Compound; Space group; System; Method; Remark; Result; lab value
β-PbO; Pbcm; +0.5% biaxial strain in the (100) plane; HSE12; -; theoretical minimum direct band gap 3.570 eV; unstrained PbO (P4/nmm): smallest direct gap = 2.84 eV (300 K, optical absorption)
Y2MgSiO6; I4/m; -; MACE-MPA-0 (machine-learned potential); without LO-TO splitting; highest-frequency Γ mode without LO–TO splitting 756 cm^-1; -
Ta8AlGaGe2; P422; -2.4% biaxial strain in the (001) plane; AM05; -; theoretical band gap E_g 0.00 eV; -
NaLaS2; R3m; -; DFT (PBEsol); -; static dielectric constant ε_0 15.4; -
Y2Sc2AlN5; R3m; +2% uniaxial strain along [1-100]; DFT-LDA; doubtful: the gap is so narrow that the bands may be crossed or inverted; theoretical minimum direct band gap 0.865 eV; -
La3CaMg2; P4/mmm; -; HISS+SOC; -; N(E) within ~0.2 eV of E_F 0.720 states/eV per atom; -
SnPbO3; R-3; -; DFT (PBEsol); doubtful: two programs disagree under PBEsol; κ_ph ∥ c at room temperature 1.154 W/(m K); -
BiSbSe3; Pmn21; -; SevenNet-0+D3(BJ) (machine-learned potential); -; formation enthalpy -0.35 eV atom⁻¹; -
Y2CN2O2; P-3m1; -; HSE06+BSE; -; "binding energy of the lowest zero-momentum exciton 0.699 eV; n_BSE(589 nm) 2.052"; -
SiGe3O8; P1; -; HSE06 hybrid DFT; doubtful: it includes the strain energy of another functional's geometry; ΔE_mix vs. C2 GeO2 and C2 SiO2 6.028 meV/atom; -
ordered Ba0.5Sr0.5S0.25Se0.75; Pmmm; -; DFT (PBEsol); -; static dielectric constant ε_0 14.8; -
GaAlTe3; Cc; +2% biaxial strain in the (100) plane, other dimensions held; r2SCAN meta-GGA; -; min. optical phonon freq. at Γ (imag. as negative) 36.39 cm^-1; -